Simulation summary

Calculations on VTa3Ti4C8 (space group C2/m) (uniaxially strained by -2.4% along [001]) with DFT (PBE) yield an average volume per atom of 10.3 Å³/atom.

As measured, Al0.5Ga0.5N (alloy, P63mc) has an electronic permittivity of 4.4 (film, in the basal plane, infrared ellipsometry). Calculations on AlGaN2 (space group Cm) with DFT (PBE) yield a wavenumber of the lowest-lying optical phonon at the Brillouin zone centre (negative if imaginary) of 151.6 1/cm, a direction-averaged optical dielectric constant of 5.191 and a zero-frequency electronic refractive index (directional average) of 2.278.

Calculations on ScPb2NbO6 (space group Pmm2) with AM05 (remark: doubtful) yield an electron effective mass m* of 0.93 m_e.

With DFT (LDA), we obtain for titanium dioxide(B) (space group C2/m) (+2.4% (001) biaxial strain, out-of-plane dimension fixed) a strain energy per atom of 19.51 meV per atom and an average in-plane stress (tensile positive) of 10.60 GPa.

Calculations on LuCuNI (space group P3m1) with DFT (PBE) (remark: without LO-TO splitting) yield a maximum zone-center phonon frequency (no LO-TO splitting) of 555 1/cm.

Calculations on B6Sb (space group R-3m) with RPBE+D3 yield an average volume per atom of 10.4 Å³/atom.

With DFT (PBEsol), we obtain for vanadium diphosphide (space group P6/mmm) a density of states within about 0.2 eV of the Fermi energy of 0.875 states/eV per atom, a direction-averaged Drude plasma frequency of 9.148 eV, an in-plane Drude plasma frequency of 8.824 eV, an intraband plasma energy for polarisation parallel to the c axis of 9.765 eV, a (ρλ)_avg over directions of 4.576 10⁻¹⁶ Ω m² and a ρλ perpendicular to the c-axis of 4.797 10⁻¹⁶ Ω m².

Calculations on TiZrSr2O6 (space group Pmm2) with DFT (PBEsol) (remark: doubtful) yield a hole effective mass mh* harmonically averaged over directions of 1.431 m_e.

With GFN1-xTB (tight binding), we obtain for GeSi4 (space group R3m) (uniaxially strained by +1% along [0001]) an average volume per atom of 22.5 Å³/atom.

With PET-OMat-S (machine-learned potential), we obtain for Fe6SnPb2Si3 (space group P3m1) (remark: without LO-TO splitting) a maximum zone-center phonon frequency (no LO-TO splitting) of 417 1/cm.

Calculations on ZnCdSSe (space group P3m1) (uniaxially strained by -1.6% along [0001]) with Stillinger-Weber (force field) yield a strain energy per atom of 1.972 meV per atom and a uniaxial stress σ (positive in tension) of -1.710 GPa.

When GaAs0.5Sb0.5 (alloy, F-43m) is measured, the band gap is 0.81 eV. Calculations on CuAu-ordered Ga2AsSb (space group P-4m2) with hybrid DFT (HSE06) yield a calculated Eg of 0.18 eV.

Experiment gives AgI (iodyrite, hexagonal, P63mc) a density of 5.69 g/cm³ (specific gravity). With DFT (r2SCAN), we obtain for silver iodide (space group Cmcm) a density of 6.718 g cm⁻³, a ⟨dNN⟩ of 2.981 angstrom, a lattice parameter along the a axis of 4.074 angstrom, a b-axis length of 13.59 angstrom, a unit-cell parameter c of 4.193 angstrom and a ⟨dNN⟩ (Ag site, 7-fold coordination) of 3.066 angstrom.

Calculations on a sheet of PtPdSe2S2 with DFT (PBE) (remark: doubtful) yield a hole effective mass mh* harmonically averaged over directions of 1.040 m_e.

With PBE+D3(BJ), we obtain for AlAuSTe (space group R3m) an average volume per atom of 25.4 Å³/atom.

Calculations on KSbSe2 (space group P2/c) (-1.5% (100) biaxial strain) with HSE06@PBE yield a calculated Eg of 1.73 eV.